Compound, Symmetry, Case, experiment, Functional, Remark, Result
Rb2NaRhI2Br4, No. 12, -, -, r2SCAN, doubtful, harmonic average of the effective mass of holes over crystal directions 3.302 m0
In2GaAl2As5, No. 160, in the In2GaAl2P5 lattice, -, r2SCAN, -, calculated smallest direct gap 1.082 eV
Nb2CN, I41/amd, -, -, HISS, -, calculated electronic band gap 0.00 eV
MnSc2S2Se2, No. 1, -, -, r2SCAN, -, calculated electronic band gap 1.92 eV
Ba4Sr2Te5S, No. 8, -, -, HSE06, -, mean atomic volume 39.7 Å3/atom
MgCd2Zn2O5, R3m, "+2% biaxial strain in the (10-10) plane, other dimensions held", -, HSE06, -, frequency of the lowest Γ-point optical mode (negative values denote imaginary frequencies) 42.12 cm⁻¹
HfPdGe, No. 216, -, -, vdW-DF2, -, harmonic average of the effective mass of holes over crystal directions 0.393 m0
LaGe5, No. 71, biaxially strained by +1.5% in the (100) plane, "LaGe5 (Immm): a = 4.029, b = 6.307, c = 9.978 Å (single crystal, single-crystal X-ray diffraction, on the paper's own axes)", r2SCAN, -, unit-cell edge length a 3.943 Å; lattice constant b 6.427 Å; length of lattice vector c 10.23 Å; density 6.433 g/cc; mean nearest-neighbour distance 2.707 Å; shortest La–X distance (X in the first shell) 3.214 Å